{"formula": "UPt2In", "sg": "I4/mmm", "case": "+2% biaxial strain in the (001) plane", "xc": "DFT (PBEsol)", "magnetization M [μ_B/atom]": 0.0}
{"formula": "orthorhombic CuNiO2", "sg": "Pmmm", "case": "ε_[010] = +0.5%, uniaxial", "xc": "r2SCAN meta-GGA", "V/N [Å^3/atom]": 10}
{"formula": "orthorhombic ordered Hf0.5Zr0.5Se5", "sg": "Amm2", "case": "under biaxial strain of -1.2% in the (001) plane", "xc": "r²SCAN+D3(BJ)", "longest Hf bond length in the first coordination shell [Å]": 2.727, "εzz (z normal to the (001) plane) [%]": 0.414}
{"formula": "La4RhAg3", "sg": "Pmm2", "xc": "PET-OMat-S (machine-learned potential)", "V/N [Å^3/atom]": 28}
{"formula": "monoclinic ordered Sn0.5Ge0.5SSe", "sg": "Cm", "case": "under biaxial strain of -1% in the (100) plane", "xc": "rev-vdW-DF2", "remark": "doubtful: the gap is so narrow that the bands may be inverted", "conduction-band effective mass [m_0]": 0.32}
{"formula": "tetragonal Nb4CrMoB4", "sg": "P4/m", "case": "keeping the Nb4CrCuB4 lattice", "xc": "HSE06 hybrid DFT", "elastic stiffness constant C33 [GPa]": 563.9, "elastic stiffness constant C44 [GPa]": 246.6, "ν_VRH": 0.220, "speed of sound (longitudinal, polycrystalline) [km/s]": 8.625, "polycrystalline transverse sound velocity [km/s]": 5.165, "elastic-constant Debye temperature TD [K]": 757.8}
{"formula": "hexagonal HfAuZn4", "sg": "P6/mmm", "case": "ε_[0001] = -1.6%, uniaxial", "xc": "DFT (PBEsol)", "average DOS within approximately ±0.2 eV of the Fermi level [states/eV per atom]": 0.346, "strain energy Es [meV atom⁻¹]": 2.612, "tension-positive uniaxial stress [GPa]": -2.842}
{"formula": "orthorhombic ZrNb2Ti3Ge2Si", "sg": "Amm2", "xc": "r2SCAN meta-GGA", "length of lattice vector a [Å]": 3.659, "unit-cell parameter b [Å]": 11.98, "lattice parameter c [Å]": 6.878, "theoretical density [g/cc]": 6.542, "average nearest-neighbor distance [Å]": 2.616}
{"formula": "P", "sg": "R-3m", "case": "started as R-3m", "xc": "HSE12s", "average DOS within approximately ±0.2 eV of the Fermi level [states/eV per atom]": 0.100}
{"formula": "orthorhombic MnPt2Ni5", "sg": "Cmmm", "xc": "SCAN", "computed energy band gap [eV]": 0.0}
{"formula": "triclinic V2MoTe6", "sg": "P-1", "xc": "rVV10", "average DOS within approximately ±0.4 eV of the Fermi level [states/eV per atom]": 0.617, "spin polarization near the Fermi level [%]": 0.97, "largest atomic spin magnetic moment [μB]": 0.568}
{"formula": "Hf3NbO8", "sg": "P-4m2", "case": "-2.25% biaxial strain in the (001) plane", "xc": "r2SCAN meta-GGA", "εzz (z normal to the (001) plane) [%]": 1.234}
{"formula": "tetragonal TaCr8", "sg": "I4/mmm", "xc": "r2SCAN meta-GGA", "V/N [Å^3/atom]": 12}
{"formula": "NiPt3Te4", "sg": "Fmmm", "case": "+3% biaxial strain in the (001) plane, other dimensions held", "xc": "MACE-MPA-0 (machine-learned potential)", "strain energy Es [meV atom⁻¹]": 19.61, "average in-plane stress (tensile positive) [GPa]": 3.728}
{"formula": "YbNiIn2", "sg": "Cmcm", "case": "-2% uniaxial strain along [010]", "xc": "MACE-MPA-0 (machine-learned potential)", "V/N [Å^3/atom]": 21, "measured": "unstrained YbNiIn2 (Cmcm): volume 21.08 Å³/atom (diffraction)"}
{"formula": "CuAlTe2", "sg": "I-42d", "case": "-1.5% uniaxial strain along [001]", "xc": "GLLB-SC", "hole effective mass (harmonic mean over directions) [m_0]": 0.327}
{"formula": "cubic Ti6IrPd", "sg": "Pm-3", "xc": "DFT (PBEsol)", "computed energy band gap [eV]": 0.0}
{"formula": "orthorhombic HfFeGa2", "sg": "Cmcm", "xc": "DFT (PBEsol)", "E_form [eV atom⁻¹]": -0.4}
{"formula": "orthorhombic Ca2HfS4", "sg": "Pbam", "xc": "r2SCAN meta-GGA", "computed minimum direct band gap [eV]": 1.798}
{"formula": "orthorhombic LuMnRh2", "sg": "Pmmm", "xc": "DFT (PBEsol)", "E_form [eV atom⁻¹]": -0.5}
{"formula": "tetragonal Ba3PbS4", "sg": "P4/mmm", "xc": "BEEF-vdW", "V/N [Å^3/atom]": 32}
{"formula": "Mg5ZnSe3Te3", "sg": "P3m1", "case": "+1.5% biaxial strain in the (11-20) plane", "xc": "HSE06 hybrid DFT", "V/N [Å^3/atom]": 30}
{"formula": "monoclinic CuAgSiSSe2", "sg": "P2_1", "xc": "SOGGA11-X", "computed energy band gap [eV]": 3.9}
{"formula": "trigonal TiNbSe2Te2", "sg": "P3m1", "case": "keeping the HfNbSe2Te2 lattice", "xc": "rev-vdW-DF2", "average DOS within approximately ±0.2 eV of the Fermi level [states/eV per atom]": 0.642}